Calculated properties

Th3P4-type U3Sb4, +1.6% (111) biaxial strain by PET-OMat-S+D3(BJ) (machine-learned potential) -> cell volume per atom 26 Å^3/atom [measured: unstrained U3Sb4 (I-43d): volume = 27.02 Å³/atom (diffraction)]
AgAlSe2 (space group I4/mcm) by HSE06 (remark: doubtful: it includes the strain energy of another functional's geometry) -> formation energy per atom -0.6 eV per atom
Hf2Zr2Al3 (space group P6/mmm), +1% biaxial strain in the (0001) plane by HSE06 -> computed E_gap 0.0 eV
La2TiN2S2 (space group I4/mmm) by HSE06 -> computed E_gap 1.3 eV
tetragonal Ni4Co4Mn (space group No. 139) by MACE-MPA-0 (machine-learned potential) -> cell volume per atom 11 Å^3/atom
tetragonal AlInTi2 (space group No. 123), -1.6% (100) biaxial strain by r²SCAN -> near-Fermi-level density of states (DOS, window half-width ≈ 0.2 eV) 0.754 states/eV per atom, average Fermi velocity 3.311 10⁵ m/s, energy relative to the unstrained structure 7.104 meV/atom, average in-plane stress (tensile positive) -3.986 GPa
monoclinic NiRu2OsLa2 (space group No. 12) by optPBE-vdW -> cell volume per atom 19 Å^3/atom
trigonal NiLaO6Br (space group No. 149), two-up, one-down spin sequence by HSE06 -> maximum local spin moment 1.683 μB